First-principles data

According to r2SCAN+rVV10, the Ta2BP(11-20) surface (space group R-3m, No. 166) (8.3 Å thick layer) has a surface energy of 2.89 J/m^2.
According to SevenNet-l3i5 (machine-learned potential), Ga3Nb3N8 (space group P-6, No. 174) has an elastic stiffness constant C44 of 31.11 GPa, a Poisson's ratio (Voigt–Reuss–Hill average) of 0.397, a longitudinal sound velocity vl (polycrystalline) of 5.991 km s⁻¹, an aggregate shear-wave velocity VS of 2.476 km s⁻¹ and a Debye characteristic temperature from elastic data of 338.0 K.
According to PET-OMAD-S (machine-learned potential), ScTaB2 (space group Pmn2_1, No. 31) has an E_f of -0.71 eV/atom.
At the r2SCAN+D3(BJ) level, a sheet of HfZrS3Te (space group Cm) (1 layer) shows a mean nearest-neighbor separation of 2.601 Å, a z_max − z_min of the atomic positions of 3.310 Å, a cell parameter a of 3.728 Å and a length of lattice vector b of 6.464 Å.
According to DFT-PBE, Ti2SnO6 (space group C222, No. 21) has a ρ of 2.677 g/cm3, a mean nearest-neighbor separation of 1.832 Å, a cell parameter a of 5.787 Å, a length of lattice vector b of 10.32 Å, a c of 6.447 Å and a Ti–neighbour distance averaged over the 4 closest atoms of 1.818 Å.
At the DFT-PBEsol level, Pt3NiSi4 (space group P2_1/m, No. 11) shows a DOS within ~0.4 eV of EF of 0.264 states/eV per atom.
At the DFT-PBEsol level, Br substituting for Se (site 1 of 4) in a sheet of Hf3TiSe8 (1 in 24) shows a calculated max. energy gap near EF of 0.214 eV and a calculated E_LUMO − E_HOMO of 0.000 eV.
According to PBE+D3(BJ), ordered W0.5Mo0.5STe (space group Pm, No. 6) has an E_f of -0.48 eV/atom.
At the PBE0@PBE level, neutral P_As in ordered InP0.75As0.25 (space group Amm2, No. 38) (cell size N_atoms = 32) shows a calculated max. energy gap near EF of 1.720 eV and a calculated E_LUMO − E_HOMO of 1.720 eV.
At the PBE+D3(BJ) level, Mo3ReSe8 (space group Pmm2, No. 25) shows a DOS within ~0.4 eV of EF of 0.230 states/eV per atom.
According to PBE+D3(BJ), the monoclinic InGaO3(100) surface (12.7 Å thick layer) has an ionization potential (IP) of 6.76 eV.
At the PBE+D3(BJ) level, a sheet of Ga3TeSe2 shows a calculated VBM–CBM gap of 1.71 eV.
At the SCAN level, Ta2NbCN2 (space group P3m1, No. 156) shows a DOS within ~0.4 eV of EF of 0.373 states/eV per atom.
According to DFT-PBE, hexagonal WSi2 (space group P6222) has a volume per atom of 13.6 Å³/atom. As measured, WSi2 (I4/mmm) has a volume of 13.48 Å³/atom (diffraction).
According to optB88-vdW, neutral V_O (next to 1 Hf and 1 Ti) in Ba3HfTi2O9 (space group Cmm2, No. 35) (relative to the pure elements, supercell of 30 atoms) (remark: doubtful: it includes the strain energy of another functional's geometry) has a formation energy of 6.81 eV.
At the PET-OMat-S (machine-learned potential) level, Al6AsP2Sb3 (space group Pmm2, No. 25) shows a compression modulus of 60 GPa.
At the WC level, the (10-10) surface of wurtzite AlAs (space group P63mc) (17.4 Å film) (remark: doubtful: it includes the strain energy of another functional's geometry) shows a surface energy of 0.71 J/m^2.
According to PBE+D3, neutral V_O (site 3 of 4) in Li4SiO4 (tetralithium orthosilicate) (space group P-1, No. 2) (cell size N_atoms = 54) has a calculated max. energy gap near EF of 3.149 eV and a calculated E_LUMO − E_HOMO of 3.149 eV.
At the DFT-r2SCAN level, CoAg3 (space group Pm-3m, No. 221) (remark: not the ground state; doubtful: it includes the strain energy of another functional's geometry) shows a mixing enthalpy (reference states: Ag and Co, both in space group Fm-3m) of 448.3 meV per atom.
According to PBE+D3(BJ), N_S (site 2 of 3) in TaPtS3Se (space group P3m1, No. 156) (substitution level 1/12) has a cell parameter a of 3.446 Å, a c of 10.90 Å, an average bond length at the dopant site (3 nearest neighbors) of 2.111 Å and a relative change in volume per atom of -2.478 %.
According to AM05, Fe2Co (space group Fmmm) (remark: doubtful: it includes the strain energy of another functional's geometry) has an E_f of 0.01 eV/atom.
According to DFT-PBE, rutile stannic oxide (space group P4_2/mnm, No. 136) has a volume per atom of 12.6 Å³/atom. Experiment gives it a volume of 11.91 Å³/atom (diffraction).
According to PBE+D3, F_O (site 3 of 3) in monoclinic gallium(III) oxide (substitution level 1/18) (remark: doubtful: it includes the strain energy of another functional's geometry) has a ΔE_sub of 0.32 eV.
At the DFT-PBEsol level, the SrZn2Si2(010) surface (space group Imm2, No. 44) (4.4 Å thick layer) shows a workfunction of 3.58 eV.